DFT results

- BCl3 reacting at 200°C: B3LYP-D3(BJ) saddle energies with OrbMol vibrations in transition-state theory and a hole-coating simulation log₁₀ of the saturation dose for coating the hole, in Pa·s 1.48
- Rb2ThF6 (Immm): r²SCAN mean atomic volume 19.4 A^3/atom [experimental value: Rb2ThF6 (P-62m): volume 17.29 Å³/atom (diffraction)]
- monoclinic intermetallic Ca2SmIr2 (C2/m), (001) surface plane: RPBE adsorption energy of atomic nitrogen at the GGA-RPBE level -0.45 eV
- L10 PtZn (P4/mmm): r²SCAN magnetic moment per atom 0.00 μB/atom
- tetragonal Ni24Si8C (P4/mmm), treated as non-magnetic: r²SCAN calculated energy band gap 0.00 eV
- Si: the Si(001) surface with 1 P and 1 H added, structure 77c545: our DFT code (PBEsol) energy change from the start 0.51 eV
- monoclinic sodium thorium telluride (Na2ThTe3) (C2/m), H in an interstitial position: the study of a defect (r2SCAN+rVV10, against HSE06's band edges) ΔHf of the defect at EF = E_VBM + Eg/2 in its most favorable growth limit 1.47 eV
- orthorhombic perovskite NaMgH3: r²SCAN calculated energy band gap 4.15 eV
- WSe2 with Ta impurities at 10^20.65 cm⁻³, grown at 500 °C under conditions corresponding to 0.6 on a scale from anion-poor (0) to anion-rich (1): VASP (PBEsol with hybrid band edges) (remark: in holes, at the solubility limit) doping limit in cm⁻³ (log10) 19.70
- monoclinic B2S2O9 (C2), scheme: MBD, parts: layers: HSE06 without dispersion (on r2SCAN+D4's structures) HSE06 exfoliation energy without dispersion correction -3.3 meV/Å^2
- tetragonal RhIr4CuIn2B2 (P4/mbm): r²SCAN density ρ 14.85 g/cm^3, energy above the convex hull of competing phases 77 meV atom⁻¹, cohesive energy of the solid 5.71 eV/atom, DOS at the Fermi level 0.27 per eV per atom
- trigonal lithium platinum fluoride (Li2PtF6) (P-31m): r²SCAN mean atomic volume 10.3 A^3/atom [experimental value: Li2PtF6 (P21/c): volume 11.02 Å³/atom (diffraction)]